DFT results

Crystal  Symmetry  System  Theory  Result
SrN2  #139  -  HSE06  computed band gap 0.9 eV
SrCd2O3  #63  -  r²SCAN  E_form -1.8 eV atom⁻¹
Cr2Mo4O9  P-3  -  r²SCAN+U  K0 206 GPa
Mg3ScN3  #144  -  r²SCAN  mean atomic volume 13 Å^3/atom
MgScHfTiO6  #146  pH: 7  a Pourbaix diagram (r²SCAN, with tabulated energies of ions and oxides)  thermodynamic driving force for aqueous decomposition at pH 7 and a potential of 1.23 V 0.32 eV atom⁻¹; dissolved plus gaseous atom fraction on an O- and H-free basis (pH = 7, E = 1.23 V) 25 %; volume of O-bearing solid corrosion products normalized to the volume of material consumed (pH 7, 1.23 V) 0.9
zinc blende FeAs  #216  -  r²SCAN  net spin moment 0.0 μB/atom
N2S3Cl2  P21  -  r²SCAN+rVV10  D_calc 2.22 g cm⁻³; formation energy ΔEcp relative to the most competing phases 324 meV/atom; atomization energy per atom 2.89 eV atom⁻¹
NaV4O8  #76  -  r²SCAN+U  computed band gap 0.3 eV